PBEsol gives tetragonal AuV [P4/nmm] a magnetic moment of 0.2 μB/atom.
r2SCAN+D3(BJ) predicts that tetragonal Zr2SiAsTe2 [P-4m2] ((001) biaxial strain, ε = +1.5%) (remark: without LO-TO splitting) has a highest zone-center phonon of 343 cm-1.
PBEsol predicts that orthorhombic BiRu2Mn [Immm] has a volume of 16 Å³/atom.
r²SCAN predicts that tetragonal AlP [P42/mnm] has a lattice constant a of 6.642 Å, a lattice constant c of 3.899 Å, a density of 2.238 g/cm³, a mean distance to the nearest neighbour of 2.355 Å, a shortest distance from Al to its first shell of neighbours of 2.355 Å and a longest distance from Al to its first shell of neighbours of 2.389 Å. Experimentally, AlP (F-43m) has a density of 2.42 g/cm³.
vdW-DF3-opt1 predicts that orthorhombic AlY2Si2 [Immm] has a volume of 20 Å³/atom. As measured, it has a volume of 20.17 Å³/atom (diffraction).
r²SCAN gives monoclinic In3Sc6CdMg2 [C2/m] ((100) biaxial strain, ε = -1.2%) a volume of 22 Å³/atom.
r²SCAN predicts that rhombohedral ZnCuSrBa [R3m] (keeping the BaSrPtZn lattice) (remark: doubtful) has a mean Fermi velocity of 3.835 10⁵ m/s.
HSE06 predicts that orthorhombic SnTiS2Se2 [Imm2] (keeping the ZrSnS2Se2 lattice) has a calculated smallest direct gap of 0.663 eV.